Calculated properties

r2SCAN meta-GGA run on orthorhombic Sc3NiCu2(010) slab (Cmmm), t_film = 6.7 Å finished: E_vac − E_F = 3.5 eV
HSE06 hybrid DFT run on beta-YF3-type gadolinium trifluoride finished: calculated band gap = 9.8 eV [experiment: GdF3 (Pnma): band gap = 11.0 eV (film)]
LC-ωPBE run on monoclinic lead oxymolybdate (Pb2MoO5) (C2/m), tungsten-for-molybdenum substitution, 16.7% W doping (remark: doubtful: the cell isn't fully relaxed) finished: calculated maximum gap around the Fermi energy = 8.922 eV, calculated energy gap between occupied and unoccupied states = 8.922 eV [experiment: undoped Pb2MoO5 (C2/m): band gap = 4.25 eV (single crystal, optical absorption edge)]
v2-sregTM run on α-Sr2VO4 (I4/mmm) finished: magnetic moment per atom = 0.1 μB/atom
r2SCAN meta-GGA run on tetragonal MgMnP (P4/nmm), silver-for-magnesium substitution, 1/8 substitution finished: substitution energy = 1.1 eV
MS-PBEl run on L10 VIr(101) slab, t_film = 17.4 Å finished: electronic DOS in a window of about ±0.2 eV centered on the Fermi energy = 0.679 states/eV per atom
HSE06 hybrid DFT run on Ba2Y2O5 (C2/m), (010) surface, 4.3 Å film finished: average nearest-neighbor distance = 2.282 Å, distance between the top and bottom atomic planes of the slab = 3.332 Å, shortest interatomic distance d_min = 2.151 Å
HISS run on orthorhombic Cd2ZnSSe2(110) slab (Cmc21), t_film = 6.2 Å finished: ionization potential = 6.4 eV